compound, symmetry, system, theory, remark, result, experiment
intermetallic Ca3Pt4Ga2, #12, "(010)-oriented surface, 4.2 Å film", HSE06, doubtful, density of electronic states g(E) within roughly 0.2 eV on either side of the Fermi level 0.359 states/eV per atom, -
In2GaTe2Se, I4mm, "neutral Te-on-Ga antisite, 30-atom cell", r²SCAN, -, mean outward relaxation of the nearest neighbours around the defect 0.129 Å; maximum host-atom displacement 0.273 Å, -
Pt5Ag6, -, "(100) film, about 9 Å thick ({211} on the underlying cubic axes), with Au for the outermost Pt", HSE06, -, calculated bandgap energy 0.0 eV, -
F2MnO6S2, #147, -, HSE06+D3(BJ), -, CBM effective mass 0.58 m₀, -
intermetallic Ti3Zn2Ga, #123, -, PBEsol, -, incompressibility 125 GPa, -
CrRh7, Fm-3m, "neutral Cr vacancy, 32-atom cell", optPBE-vdW, doubtful, total spin moment per cell 4.782 μB, -
intermetallic Ta5W4Al, #123, -, r²SCAN, -, a-axis lattice constant 3.275 Å; cell length c 15.66 Å; density 16.48 g/cm^3; average nearest-neighbor distance 2.777 Å; smallest interatomic separation 2.740 Å, -
intermetallic Rh2CoAl, #156, "(11-20)-oriented surface, 8.0 Å film", PBEsol, -, density of electronic states g(E) within roughly 0.2 eV on either side of the Fermi level 1.229 states/eV per atom; spin polarization around the Fermi energy -13.96 %; largest local magnetic moment (spin contribution) 1.484 μB, -
BF5Li2, #70, "point defect Ge_{B}, 1 in 4", DD-r²SCANH, -, calculated HOMO-LUMO gap 6.529 eV; total spin moment per cell 1 μB; largest local magnetic moment (spin contribution) 0.417 μB, -
ZrFeNi4, F-43m, "Pt substituting for Ni, 1 in 16", SOGGA, -, density of electronic states g(E) within roughly 0.4 eV on either side of the Fermi level 1.122 states/eV per atom; spin polarization around the Fermi energy -56.80 %; total spin moment per cell 15.04 μB; largest local magnetic moment (spin contribution) 2.858 μB, -
CaCl2Cs2I2, #139, "point defect Se_{I}, 1 in 10", TM, doubtful: it includes the strain energy of another functional's geometry, energy of substitution 2.6 eV, -
rhombohedral Sb2Te3, R-3m, "Co substituting for Sb, 1 in 14", r²SCAN0, -, calculated largest spacing between adjacent energy levels near the Fermi level 1.353 eV; calculated HOMO-LUMO gap 1.353 eV, "undoped Sb2Te3 (rhombohedral, R-3m): band gap = 0.3 eV"
terbium cobalt boride TbCo2B2, #139, -, PBEsol+DMFT, not the ground state, largest long-lived d-shell local moment in the paramagnetic state 0.041 μB; largest instantaneous d-shell moment m_inst 1.413 μB; effective mass enhancement 1.145, -
Nb5Cr4Al, P4/mmm, "(101) surface, 12.2 Å film", SevenNet-0 (machine-learned potential), -, γ_surf 2.9 J/m², -
pyrite-type PdSe2, -, "point defect Ca_{Pd}, 1 in 16", PBEsol, -, energy of substitution -2.0 eV, -
AlSeTe5Zn5, #1, close pair, r²SCAN, -, shortest Al–Al distance 2.538 Å, -
intermetallic YPtGa4, #63, "(110)-oriented surface, 12.2 Å film", r²SCAN+SOC, -, density of electronic states g(E) within roughly 0.2 eV on either side of the Fermi level 0.366 states/eV per atom, -
radium fluoride RaF2, #225, "(110)-oriented surface, 9.0 Å film", HSE06, -, VBM depth below vacuum 7.6 eV, -
vanadium sulfide V5S4, #87, "point defect Sb_{V} (12-fold site), 1 in 15", rev-vdW-DF2, -, density of electronic states g(E) within roughly 0.4 eV on either side of the Fermi level 0.767 states/eV per atom, -
HfNiZn11, P-1, "neutral Zn vacancy (next to 1 Hf, 1 Ni and 12 Zn), 26-atom cell, from the pure elements", vdW-DF2, doubtful: it includes the strain energy of another functional's geometry, formation energy 0.0 eV, -
intermetallic Zr4PtGa, #124, "(101)-oriented surface, 6.3 Å film", PBEsol, -, calculated bandgap energy 0.0 eV, -
layered perovskite O4RuSr2, -, "point defect Fe_{Ru}, 1 in 5", PBEsol, doubtful: two programs disagree under PBEsol, density of electronic states g(E) within roughly 0.4 eV on either side of the Fermi level 0.437 states/eV per atom; total spin moment per cell 3.52 μB; largest local magnetic moment (spin contribution) 3.577 μB, -
paramontroseite VO2, Pnma, "Si substituting for V, 1 in 8", HSE06, -, total spin moment per cell 7 μB; largest local magnetic moment (spin contribution) 0.902 μB, -
copper tantalum antimonide CuTa2Sb3, #115, -, mBEEF, -, atomic volume 19 Å³/atom, -
zirconium telluride Zr5Te4, #87, -, PET-OMat-S (machine-learned potential), -, atomic volume 25 Å³/atom, "volume = 24.74 Å³/atom (293 K, diffraction)"
CHfNbSn, -, "(10-10) film, about 8 Å thick", HSE06, -, calculated bandgap energy 0.0 eV, -
intermetallic Hf3Pd2In3, #189, "(10-10)-oriented surface, 6.4 Å film", r²SCAN, -, density of electronic states g(E) within roughly 0.2 eV on either side of the Fermi level 0.810 states/eV per atom, -
gadolinium platinum germanide GdPt2Ge2, #129, "(100)-oriented surface, 8.5 Å film", PBEsol, -, net spin moment 1.4 μB/atom, -
intermetallic Ti4NbRu5, #123, -, MACE-MPA-0 (machine-learned potential), without LO-TO splitting, highest Γ-point phonon frequency 337 cm-1, -
intermetallic Zr8Cu, #139, -, LDA, -, density of electronic states g(E) within roughly 0.2 eV on either side of the Fermi level 1.336 states/eV per atom, -
strontium copper indium selenide SrCuInSe3, #11, "(010)-oriented surface, 10.1 Å film", r²SCAN, -, VBM depth below vacuum 5.1 eV, -
LiZrRhPb, F-43m, "(110) surface, 6.9 Å film", r²SCAN+SOC, -, work function Φ 3.2 eV, -